We ran revPBE on a NaHg2(10-10) slab in P6/mmm, hexagonal (17.9 Å thick) and found that its E_surf is 0.71 J/m2.
We ran DFT (PBE) on the (11-20) surface of K2Pb2PSb in P3m1 (8.9 Å film) and found that its average nearest-neighbour interatomic distance is 2.979 Å, its slab thickness d between the centres of the outermost atoms is 8.068 Å and its smallest interatomic separation is 2.669 Å.
When a freestanding sheet of NiSnBr6 in R3, rhombohedral (2 monolayers) is calculated with rev-vdW-DF2, the maximum local spin moment is 1.337 μ_B.
When a tetragonal γ-LiAlO2(001) slab (4.7 Å thick) is calculated with HSE06 hybrid DFT, the IP is 7.18 eV.
We ran r2SCAN meta-GGA on the (110) surface of TiNbCu4 in Amm2 (5.7 Å film) and found that its theoretical VBM–CBM gap is 0.00 eV.
We ran PBE+D3 on an ordered Ga0.5Al0.5P(010) slab in Pmc21, orthorhombic (6.7 Å thick) and found that its IP is 5.48 eV.
We ran DFT (PBE) on Ga2Al2N3As in P3m1, trigonal and found that its unit-cell parameter a is 3.304 Å and its cell length c is 11.47 Å.
When LuNi2B2C in I4/mmm, tetragonal is calculated with r2SCAN meta-GGA, the cell volume per atom is 10.4 Å3/atom.
When NbCrP in Pnma is calculated with DFT (PBE), the unit-cell parameter a is 6.267 Å, the lattice parameter b is 3.534 Å and the cell length c is 7.384 Å. In experiments on it, a = 6.228, b = 3.526, c = 7.378 Å (orthorhombic TiNiSi-type, single crystal, 300 K, Pnma setting, single-crystal x-ray diffraction, on the paper's own axes).
We ran HSEsol on a freestanding sheet of ZrSn3Se8 in P-3m1, trigonal (2 monolayers) and found that its theoretical VBM–CBM gap is 0.89 eV.
We ran PBE0@PBE on a neutral In vacancy defect (4-fold site) in InGaO3 in Cm, monoclinic (supercell of 30 atoms) (remark: doubtful) and found that its theoretical largest gap near EF is 1.648 eV. In the lab, undoped InGaO3 (β-Ga2O3 type, C2/m) shows a band gap of 3.3 eV (approximate).
We ran DFT-LDA on ordered W0.5Mo0.5S1.5Se0.5 in P3m1, trigonal and found that its theoretical largest gap near EF is 0.674 eV and its theoretical energy gap between occupied and unoccupied states is 0.674 eV.
We ran DFT (PBE) on a film with its surfaces parallel to the (311) planes of Pd (t ≈ 10 Å, outermost Pd atoms replaced with Fe) and found that its magnetic moment per atom is 0.98 μB per atom.
When a neutral S vacancy defect in a sheet of ordered Sn0.5Ge0.5S2 (supercell of 24 atoms) is calculated with LAK (remark: doubtful), the IP is 6.21 eV.
We ran RPBE on a SrCdSbF(100) slab in P4/nmm, tetragonal (4.4 Å thick) and found that its E_surf is 0.42 J/m2.
When SrCu2Ga in R-3m, rhombohedral is calculated with DFT (PBEsol), the formation energy from the elements is -0.25 eV atom⁻¹.
When a freestanding sheet of ordered Zr0.5Ti0.5Se2 in P2/m, monoclinic (1 layer thick) is calculated with vdW-DF-cx (remark: doubtful: it includes the strain energy of another functional's geometry), the formation energy from the elements is -1.22 eV atom⁻¹.
When beta-Sn3N4 in P63/m is calculated with SevenNet-0 (machine-learned potential), the formation energy from the elements is 0.24 eV atom⁻¹.
When HfWO5 in Pmc21 is calculated with DFT (PBEsol), the modulus of rigidity (Hill average) is 13.43 GPa, the polycrystalline Young's modulus (Hill) is 32.64 GPa, the polycrystalline Poisson's ratio ν (Hill average) is 0.215, the speed of sound (longitudinal, polycrystalline) is 2.456 km s⁻¹, the polycrystalline transverse sound velocity is 1.479 km s⁻¹ and the Debye temperature from elastic constants is 189.1 K.
We ran rev-vdW-DF2 on a freestanding sheet of SnPtS2TeSe and found that its IP is 5.09 eV.
We ran r2SCAN meta-GGA on NiSi in Pmmn, orthorhombic and found that its average DOS within approximately ±0.2 eV of the Fermi level is 0.258 states/eV per atom and its average vF is 6.078 10⁵ m/s.
We ran DFT (PBEsol) on Ge7Si3 in Cm and found that its unit-cell parameter a is 6.869 Å, its lattice parameter b is 3.966 Å and its cell length c is 16.34 Å.
When an ordered Mg0.5Hg0.5Se(11-20) slab in P3m1, trigonal (6.4 Å thick) is calculated with HSE06@PBE, the theoretical VBM–CBM gap is 2.56 eV.
When a ScAlO3(11-20) slab in R3c, rhombohedral (10.1 Å thick) is calculated with BLYP, the IP is 6.47 eV.
When an AsP(11-20) slab in R3m, rhombohedral (5.4 Å thick) is calculated with DFT (PBE), the electron affinity is 4.66 eV.
We ran PBE+D3(BJ) on ZrTe2 in P-3m1, trigonal and found that its formation energy from the elements is -0.89 eV atom⁻¹. In the lab, ZrTe2 (P-3m1) shows a formation enthalpy of -294.1 kJ/mol (powder, 298.15 K, fluorine combustion calorimetry).
When NaLiSe in F-43m, cubic is calculated with SevenNet-l3i5 (machine-learned potential), the modulus of rigidity (Hill average) is 12.06 GPa, the polycrystalline Young's modulus (Hill) is 31.41 GPa, the elastic stiffness constant C11 is 49.93 GPa, the elastic stiffness constant C12 is 14.78 GPa and the elastic stiffness constant C44 is 9.33 GPa.
When a sheet of HfSn2S5Se in Cm (1 layer) is calculated with rev-vdW-DF2 (remark: doubtful), the electron affinity is 5.83 eV.
We ran DFT (PBEsol) on P incorporated on the Se sublattice (site 1 of 3) in ordered Cd0.8Zn0.2Se in I-4m2, tetragonal (doped with 10% phosphorus) (remark: doubtful) and found that its total magnetization of the cell is 0.351 μ_B and its maximum local spin moment is 0.078 μ_B.
When a neutral Zr interstitial in Ba2ZrSnO6 in P4/mmm (30-atom cell, from the pure elements) is calculated with SevenNet-0 (machine-learned potential) (remark: doubtful), the formation energy E_f is 3.55 eV.
We ran RPBE on ScInGaN3 in P3m1 and found that its average electronic part of the relative permittivity is 9.185.
When ordered Hf0.75Zr0.25Se2 in P-3m1, trigonal is calculated with PET-OMat-S+D3(BJ) (machine-learned potential), the incompressibility is 40 GPa.